r²SCAN+rVV10 run on galena (PbS) finished: cell volume per atom = 26.2 Å³ per atom; vs experimental value: volume = 25.98 Å³/atom (200 K, diffraction)
r2SCAN run on Au2HfAl (space group Fm-3m) finished: cell volume per atom = 17.7 Å³ per atom
r²SCAN0 run on C14 Al2Zr finished: cell volume per atom = 17.4 Å³ per atom
vdW-DF2 run on B2 ScAl (space group Pm-3m) finished: cell volume per atom = 19.8 Å³ per atom
PBE0 run on La5Si3 (space group I4/mcm) finished: cell volume per atom = 28.0 Å³ per atom; vs experimental value: volume = 28.05 Å³/atom (diffraction)
revTPSS run on orthorhombic CaCl2 (space group Pnnm) finished: cell volume per atom = 28.7 Å³ per atom; vs experimental value: volume = 28.09 Å³/atom (diffraction)
r²SCAN+U run on delafossite CoPdO2 (space group R-3m) finished: cell volume per atom = 10.3 Å³ per atom
vdW-DF2 run on vacancy-ordered double perovskite Cs2TeBr6 (space group Fm-3m) finished: cell volume per atom = 39.6 Å³ per atom; vs experimental value: volume = 35.85 Å³/atom (diffraction)
BLYP run on Ni3B2O6 kotoite finished: cell volume per atom = 9.7 Å³ per atom; vs experimental value: volume = 9.07 Å³/atom (diffraction)
PBE0 run on ErBiW2O9 (space group Pnma) finished: cell volume per atom = 13.6 Å³ per atom; vs experimental value: volume = 13.79 Å³/atom (293 K, diffraction)
revTPSS run on Heusler AlNbNi2 finished: cell volume per atom = 13.0 Å³ per atom
vdW-DF3-opt2 run on defect chalcopyrite In2ZnTe4 finished: cell volume per atom = 33.5 Å³ per atom
MS2 run on C15 ZrV2 (space group Fd-3m) finished: cell volume per atom = 16.4 Å³ per atom; vs experimental value: volume = 17.09 Å³/atom (diffraction)
PBE+D3 run on brucite Mg(OH)2 (space group P-3m1) finished: cell volume per atom = 8.0 Å³ per atom; vs experimental value: volume = 8.15 Å³/atom (diffraction)
HSEsol run on spinel Cr2CoO4 finished: cell volume per atom = 10.0 Å³ per atom; vs experimental value: volume = 10.34 Å³/atom (diffraction)
revPBE run on Heusler GaVMn2 (space group Fm-3m) finished: cell volume per atom = 12.5 Å³ per atom; vs experimental value: volume = 14.15 Å³/atom (diffraction)
r²SCANh run on Heusler Pd2TiSn (space group Fm-3m) finished: cell volume per atom = 16.4 Å³ per atom
r²SCAN+D3 run on schreibersite (Fe3P) finished: cell volume per atom = 11.2 Å³ per atom
r2SCAN run on Mn2SrAs2 (space group P-3m1) finished: cell volume per atom = 23.2 Å³ per atom
optB88-vdW run on orthorhombic PtSi finished: cell volume per atom = 15.6 Å³ per atom; vs experimental value: volume = 14.95 Å³/atom (diffraction)
r2SCAN run on Zn2CaN2 (space group P-3m1) finished: cell volume per atom = 12.2 Å³ per atom
BEEF-vdW run on AgIO3 (space group Pca21) (remark: it relaxed far from the starting structure) finished: cell volume per atom = 17.5 Å³ per atom; vs experimental value: volume = 15.94 Å³/atom (diffraction)
r²SCAN+D3 run on Sr2AlNbO6 (space group Fm-3m) finished: cell volume per atom = 11.7 Å³ per atom
B3LYP run on orthoferrite FeSmO3 finished: cell volume per atom = 12.0 Å³ per atom; vs experimental value: volume = 11.63 Å³/atom (diffraction)